Calculated properties

* CsHf2V3O12 in P2_13: DFT-r2SCAN crystal density 4.46 g/cc, formation energy with respect to competing phases -26 meV per atom, cohesive energy 6.41 eV/atom
* Ta4Ag3Al4C2 in Pm, (001) surface: DFT-r2SCAN (remark: on the AgAl side of (001), with the saddle 0.01 eV below the gas) DFT-r2SCAN reaction barrier for H2O dissociation starting from the free molecule and clean surface 0.00 eV
* TiMnSn4 in P6_222: DFT-r2SCAN G 34 GPa, Young modulus 88 GPa
* LiVSi2N4 in P63/mmc: r2SCAN+rVV10 magnetic moment 0.00 μB/atom
* WF4 in Immm: DFT-r2SCAN optical dielectric constant calculated with r2SCAN 3.01
* NbMo6S8 in P-1: DFT-r2SCAN computed VBM–CBM gap 0.00 eV [experiment: NbMo6S8 (Chevrel phase, R-3): band gap = 0 eV (a metal, no gap)]
* AgCO2 in P2_1/c: DFT-r2SCAN enthalpy of formation -0.84 eV/atom [experiment: formation enthalpy = -337 kJ/mol]
* La5AgS8 in I-4: r2SCAN+rVV10 crystal density 5.36 g/cc, formation energy with respect to competing phases 21 meV per atom, cohesive energy 5.76 eV/atom
* Pd13Be11Ga2 in Cmmm: DFT-r2SCAN crystal density 8.85 g/cc, cohesive energy 4.44 eV/atom, Fermi-level density of states 0.361 per eV per atom
* LaAcP2 in R-3m: DFT-HSE06 computed VBM–CBM gap 0.35 eV
* LiB6C in Amm2: DFT-HSE06 computed VBM–CBM gap 2.04 eV
* CaTe2O5 in Pbcn: DFT-r2SCAN G 21 GPa, Young modulus 55 GPa